{"compound": "CdBe4Ta2Hf10Si8Te4", "space_group": "C2/m, #12", "method": "r2SCAN+rVV10", "volume [A^3/atom]": 18.2}
{"compound": "Al7BeMgAg7Te16", "space_group": "P2, #3", "method": "HSEsol", "magnetic moment [Bohr magnetons per atom]": 0.00}
{"compound": "Bi2GeMoO8", "space_group": "P2_1/m, #11", "method": "HSE06", "computed E_gap [eV]": 4.26}
{"compound": "W7AlCa7Sr16SbO48", "space_group": "P1, #1", "method": "r2SCANh", "static dielectric constant κ": 24.2}
{"compound": "Ac2AsSe", "space_group": "R-3m, #166", "method": "r²SCAN", "magnetic moment [Bohr magnetons per atom]": 0.00}
{"compound": "Zn2Ni4Y", "space_group": "I4/mmm, #139", "method": "r²SCAN", "G-modulus [GPa]": 46, "modulus of elasticity in tension [GPa]": 124}
{"compound": "Bi4O5F2", "space_group": "P21", "method": "DD-RSH-CAM with spin-orbit coupling", "computed E_gap [eV]": 4.79}
{"compound": "Sr2CaWO6", "space_group": "P21/c", "system": "(001) surface, against: GaN", "method": "band alignment (HSE06, as a correction to r2SCAN)", "remark": "from the mean of two faces 1.3 eV apart; about 1.7 eV more on a face of like energy", "HSE06 valence band offset (hole barrier) from GaN [eV]": -0.23}
{"compound": "V18Si18As17Te", "space_group": "Cmm2", "system": "(001) surface, slab: large", "method": "RPBE", "H adsorption energy (RPBE) [eV]": 0.08, "OH adsorption energy (RPBE) [eV]": 0.41, "E_ads(H) − E_ads(OH) (RPBE) [eV]": -0.33}
{"compound": "BiRh2Sr5", "space_group": "I4/mcm, #140", "method": "r²SCAN", "G-modulus [GPa]": 18, "modulus of elasticity in tension [GPa]": 44}
{"compound": "diyttrium trisulfate (Y2(SO4)3)", "space_group": "R-3c, #167", "method": "PBEsol ΔSCF, scaled to measurement", "est. first 4f-to-5d transition energy of Ce(III) in absorption [eV]": 4.19}
{"compound": "SbO2(OH)·H2O", "space_group": "P2_1, #4", "method": "r2SCAN+rVV10", "E_compound − E_competing phases [meV atom⁻¹]": -4}
{"compound": "Be2B2O5", "space_group": "Fdd2, #43", "method": "r²SCAN", "volume [A^3/atom]": 8.1}
{"compound": "Re2AgLiO8", "space_group": "I-4, #82", "method": "DD-r2SCANH with spin-orbit coupling", "E_g^dir − E_g (DD-r2SCANH) [eV]": 0.04}
{"compound": "Cs3BC7", "space_group": "R-3m, #166", "method": "r2SCAN+rVV10", "volume [A^3/atom]": 31.1}
{"compound": "Re2MnNi4As4TeO26", "space_group": "P3, #143", "method": "r2SCAN+U+rVV10", "K_0 [GPa]": 100}